DFT results

HSE06 predicts that Sr2WO4F2 (P-1) has a calculated band-gap energy of 6.50 eV.
In the lab, PbBr2 (Pnma) shows an optical gap of 3.93 eV (8 K, two-photon excitation spectroscopy). HSE06 predicts that PbBr2 (Fm-3m) has a calculated band-gap energy of 3.64 eV.